Simulation summary

According to DFT (PBE), ordered ZnSe₀.₅Te₀.₅ (P3m1) has a reciprocal of the direction-averaged inverse hole effective mass of 0.225 m_e.
According to EAM (force field), FeCo₄Ni (P3m1) has a min. optical phonon freq. at Γ (imag. as negative) of 62.55 cm-1.
In the lab, Cu2NiSn (Fm-3m) shows a volume of 13.26 Å³/atom (diffraction). At the PET-OMat-S (machine-learned potential) level, Heusler Cu₂NiSn shows an atomic volume of 13.9 Å^3/atom.
At the DFT (PBEsol) level, SnGeBi₂Te₅ (Cm) (+3.6% uniaxial strain along [100], other dimensions held) shows an avg. NN distance rNN of 2.950 angstrom, a shortest Ge–neighbor distance in the first coordination shell of 2.830 angstrom and a longest Ge bond length in the first coordination shell of 3.244 angstrom.
According to CHGNet 0.3.0 (machine-learned potential), VWO₅ (I4mm) has an atomic volume of 17.4 Å^3/atom.
At the HSE06@PBE level, Rb₂Au₂I₅Cl (Cm) (-3% biaxial strain in the (100) plane, other dimensions held) shows a theoretical direct gap Eg,dir of 0.800 eV.
At the DFT (PBE) level, MgCdSSe (P3m1) (+2.4% biaxial strain in the (10-10) plane, other dimensions held) shows a min. optical phonon freq. at Γ (imag. as negative) of 61.39 cm-1.
At the DFT-LDA level, wurtzite GaAs (P63mc) shows a min. optical phonon freq. at Γ (imag. as negative) of 54.07 cm-1.
At the DFT (PBE) level, TiAlC₂ (P4/mmm) shows a θD from the mean sound velocity of 796.9 K.
At the DFT (PBE) level, α-aluminum oxide (-1.2% biaxial strain in the (0001) plane) shows an effective mass of electrons of 0.38 m_e.
At the DFT (PBE) level, fluorite-type magnesium fluoride shows a reciprocal of the direction-averaged inverse hole effective mass of 2.024 m_e.
According to DFT (PBEsol), Ta₄Co₇Cu (C2/m) (-1% biaxial strain in the (100) plane) has a lattice constant a of 8.168 angstrom, a lattice constant b of 4.693 angstrom, a c lattice constant of 8.120 angstrom, a calculated density of 13.57 g/cm³, an avg. NN distance rNN of 2.470 angstrom and a shortest Cu–neighbor distance in the first coordination shell of 2.355 angstrom.